1. YSc$_{2}$N$_{3}$ (P-3m1, No. 164), -0.8% biaxial strain in the (0001) plane: MACE-MPA-0+D3(BJ) (machine-learned potential) (remark: without LO-TO splitting) highest phonon wavenumber at q = 0 (without LO–TO splitting) 654 cm-1
2. CaPbTi$_{2}$O$_{6}$ (Amm2, No. 38): DFT-PBE (remark: without LO-TO splitting) highest phonon wavenumber at q = 0 (without LO–TO splitting) 793 cm-1
3. Ni$_{4}$AgCuSn$_{2}$ (R-3m, No. 166): PET-OMat-S (machine-learned potential) (remark: without LO-TO splitting) highest phonon wavenumber at q = 0 (without LO–TO splitting) 216 cm-1
4. zinc-blende GaAs (F-43m): PET-OMat-S (machine-learned potential) (remark: without LO-TO splitting) highest phonon wavenumber at q = 0 (without LO–TO splitting) 252 cm-1 [experiment: highest zone-centre phonon = 267.5 cm⁻¹ (zone-centre TO phonon)]